DFT results

crystal  space group  case  theory  remark  result  experimental value
monoclinic TiNaSe4  #14  -  PET-MAD-S 1.6 (machine-learned potential)  -  average volume per atom 24.6 A^3/atom  volume = 23.86 Å³/atom (diffraction)
NaCl-type SnTe  -  -  MS-B86bl  -  average volume per atom 31.9 A^3/atom  volume = 31.45 Å³/atom (diffraction)
monoclinic Mo2WTe6  #12  -  r2SCAN+rVV10  -  density of states N(E) averaged over approximately E_F ± 0.2 eV 0.547 states/eV per atom  -
monoclinic HfCs2F4Br2  #12  +3% biaxial strain in the (001) plane  HSE06+BSE  -  E_b (lowest direct exciton) 1.979 eV; lowest bright exciton energy 4.609 eV; index of refraction n at a wavelength of 589 nm accounting for electron-hole attraction 1.706  -
trigonal VNaCs2I6  #164  +3% shear strain between [1-100] and [0001]  DFT-r2SCAN  doubtful: the run may have ended in a false, metastable or unconverged electronic or spin state  density of states N(E) averaged over approximately E_F ± 0.2 eV 0.545 states/eV per atom; spin polarization ratio near the Fermi energy 99.96 %  -
tetragonal Al4V5  #139  +1% biaxial strain in the (110) plane, other dimensions held  DFT-PBEsol  -  density of states N(E) averaged over approximately E_F ± 0.2 eV 0.596 states/eV per atom; energy relative to the unstrained structure 2.805 meV/atom; ⟨σ_∥⟩ (tension positive) 3.288 GPa  -
trigonal MoTiNbS6  #156  -  rev-vdW-DF2  -  heat of formation -1.25 eV/atom  -
Pt2CoRu5Al8  I4/mmm  -1% biaxial strain in the (100) plane  vdW-DF2  -  density of states N(E) averaged over approximately E_F ± 0.4 eV 0.474 states/eV per atom  -
tetragonal MgFe2MnN  #123  +2% biaxial strain in the (001) plane  DFT (LDA)  -  energy relative to the unstrained structure 10.56 meV/atom; ⟨σ_∥⟩ (tension positive) 7.629 GPa  -
tetragonal AlNa2H5  #123  -  AM05  -  average volume per atom 12.4 A^3/atom  -
monoclinic NaHSe  #11  +2.25% shear strain between [001] and [010]  TASK  -  theoretical smallest direct gap 4.741 eV  -
orthorhombic AlLa2Si  #38  -1.5% biaxial strain in the (010) plane  DFT-PBEsol  -  density of states N(E) averaged over approximately E_F ± 0.2 eV 0.726 states/eV per atom; energy relative to the unstrained structure 3.853 meV/atom; ⟨σ_∥⟩ (tension positive) -1.589 GPa  -
tetragonal SrO2  #139  at 6 GPa  DFT (LDA)  -  hole effective mass (harmonic mean over directions) 2.217 m₀  -
triclinic C14H14N4O6  #2  -  HISS  -  theoretical smallest direct gap 4.265 eV  -
Zr3NbAl2C2  P3m1  -  MACE-MPA-0 (machine-learned potential)  -  average volume per atom 16.6 A^3/atom  -
cubic HfAg2TeO6  #225  -  r2SCANh  -  theoretical bandgap 3.12 eV  -